Calculated properties

compound  symmetry  system  functional  result  measured
rhombohedral Ca3Ni7SiGe  R3m  -  r2SCAN+rVV10  theoretical bandgap energy 0.00 eV  -
rhombohedral Mn2CrGeS6  R3  uniaxial strain ∥ [0001]: +3%  optB88-vdW  DOS within ~0.2 eV of EF 0.485 states/eV per atom; electron spin polarization in an energy window around EF -86.42 %; highest spin magnetic moment among all atomic sites 2.554 μ_B  -
tetragonal Al5SiS4  I4/m  at 4 GPa  PET-MAD-S 1.6 (machine-learned potential)  V/N 16.0 A^3/atom  -
trigonal Zr3Se2Te4  P-3m1  ε_biax = -0.75% in the (0001) plane  HSE06+D3(BJ)  theoretical bandgap energy 0.00 eV  -
monoclinic intermetallic Ir2Pt2Cu3  C2/m  -  HSE06  E_f 0.02 eV/atom  -
monoclinic Ag2Te2S  C2/m  uniaxial strain ∥ [010]: -1.5%  r²SCAN  theoretical bandgap energy 0.00 eV  -
Pt4CoNi  P4/nmm  +1.5% shear strain between [110] and [001]  EAM (force field)  strain energy per atom 0.886 meV/atom; tangential stress 1.399 GPa  -
monoclinic niobium(IV) chloride  C2/m  -  r2SCAN+rVV10  V/N 24.0 A^3/atom  volume 24.57 Å³/atom (diffraction)